First-principles data

Task: estimate the DFT-r2SCAN result for Ba₃Lu₄O₉ [R3].
Answer: volume per atom 16.3 A^3/atom
When Ba3Lu4O9 (R3) is measured, the volume is 16.24 Å³/atom (diffraction).

Q: What does r2SCAN+rVV10 give for NaBi₅Nb₄O₁₈ [Cm]?
A: The volume per atom is 13.3 A^3/atom.

Task: estimate the r2SCAN+rVV10 result for Y₂NICl₂ [C2/m].
Answer: formation enthalpy -2.23 eV/atom

Q: What does DFT (LDA) give for Nb₅Ge [Cmmm]?
A: The K_0 is 192 GPa.

Task: estimate the DFT-r2SCAN result for a (001) slab of KNb₄O₆ [P4/mmm].
Answer: surface formation energy 0.88 J/m²

Q: What does DFT-r2SCAN give for a (010) slab of HfZrIr [Pnma]?
A: The r2SCAN-calculated energy of nondissociative adsorption of H₂O is -1.08 eV.

Task: estimate the DFT-r2SCAN result for HfZrC [C2/m].
Answer: K_0 130 GPa

Task: estimate the DFT-HSE06 result for BeFe₈Ga₇Te₈O₄₈ [P1].
Answer: volume per atom 10.5 A^3/atom

Q: What does r2SCAN+U, scaled to measurement give for Ba₂MgC₆O₆N₆ [R3̄]?
A: The r²SCAN+U emission energy E_em of Mn²⁺ is 1.97 eV.

Q: What does r2SCAN+U+rVV10 give for Li3CrV2O6 [C2/m]?
A: The density is 4.27 g/cc and the E_hull (compound itself excluded from the hull) is 2 meV atom⁻¹.

Task: estimate the DFT-r2SCAN result for BaNiAl4 [Pmma].
Answer: volume per atom 20.8 A^3/atom

Task: estimate the DFT-r2SCAN result for a (112̄3) slab of Mn₃TeO₆ [R3̄] (remark: may be polar).
Answer: surface formation energy 0.67 J/m²

Q: What does an optimally tuned hybrid (PBE-based, with a spin-orbit correction) give for monoclinic wolframite ScNbO₄?
A: The calculated optimally tuned hybrid-functional separation between the lowest direct gap and the fundamental gap is 0.02 eV.

Task: estimate the r2SCAN+rVV10 result for Tb₄InSe₃ [I4/mmm].
Answer: volume per atom 25.2 A^3/atom

Q: What does r2SCAN+rVV10 give for Tl₂Ag₂TiS₄ [P4₂/mcm]?
A: The G-modulus is 8 GPa and the modulus of elasticity in tension is 21 GPa.

Q: What does DFT-r2SCAN give for ZrCoSi3 [Cmmm]?
A: The K_0 is 163 GPa.